With r2SCAN-L, we obtain for Ni(Si) (site 2 of 3) in Si6Sr (space group Cmcm) (1 in 36) (remark: doubtful: it includes the strain energy of another functional's geometry) a substitution energy E_sub of -1.51 eV.

Calculations on a sheet of SbSe3Si (space group R-3) (1 layer) with r2SCAN+D3(BJ) yield a CBM depth below vacuum of 4.13 eV.

With HSE06 hybrid DFT, we obtain for a CoFeNi2(10-10) slab (space group P-3m1) (4.3 Å film) a calculated band-gap energy of 0.00 eV.

Calculations on an AlAsGa4Sb4(010) slab (space group Cm) (6.4 Å film) with HSE06 hybrid DFT yield a calculated minimum direct band gap of 0.977 eV.

Calculations on Zn substituting for Ag in Au6AgSn5 (space group Pm) (1 in 4) with DFT (PBEsol) yield a DOS within ~0.4 eV of EF of 0.359 states/eV per atom.

Calculations on CuGeZr (space group I4/mmm) with HSE06 hybrid DFT yield a C33 of 265.3 GPa, a C44 of 75.82 GPa and a Poisson's ratio from the Hill-averaged bulk and shear moduli of 0.234.

Calculations on a Sb2ZnZr6(10-10) slab (space group P-62m) (6.6 Å film) with r2SCAN+SOC (remark: doubtful: it includes the strain energy of another functional's geometry) yield a surface formation energy of 1.70 J/m².

With DFT (PBEsol), we obtain for Te substituting for P (site 2 of 3) in SrP2 (space group P21/c) (1 in 24) a substitution energy E_sub of 0.69 eV.

Calculations on a ScZn3Zr(010) slab (space group Cmcm) (12.7 Å film) with r2SCAN meta-GGA yield a surface formation energy of 1.24 J/m².

With HSE06 hybrid DFT, we obtain for Se(S)^0 (site 2 of 2) in a sheet of Pt3S4SeTe (36-atom cell) (remark: doubtful) an IP of 5.88 eV.

With r2SCAN meta-GGA, we obtain for Cd(Zr) in orthorhombic perovskite CaO3Zr (1 in 8) a substitution energy E_sub of 11.11 eV.

With r2SCAN+SOC, we obtain for a C3GeSi3Sn(010) slab (space group Amm2) (6.9 Å film) a surface formation energy of 1.59 J/m².

With SG4, we obtain for an Au4CaIn2Mg(11-20) slab (space group R-3m) (11.9 Å film) a vacuum work function of 3.96 eV.

With HSE06 hybrid DFT, we obtain for BiO2 (space group P-1) a calculated widest gap in the density of states around EF of 2.351 eV and a calculated HOMO-LUMO gap of 2.351 eV. As measured, BiO2 (C2/c) has an optical gap of 2.0 eV (at an unstated temperature).

With r2SCAN+rVV10, we obtain for a GeLa2S5(100) slab (space group Pbam) (3.9 Å film) a calculated minimum direct band gap of 1.108 eV.

Calculations on Cd2SSeTe3Zn3 (space group Cm) with Stillinger-Weber (force field) yield a vt (polycrystal) of 2.146 km s⁻¹ and a Debye temperature ΘD from the average sound velocity of 237.1 K.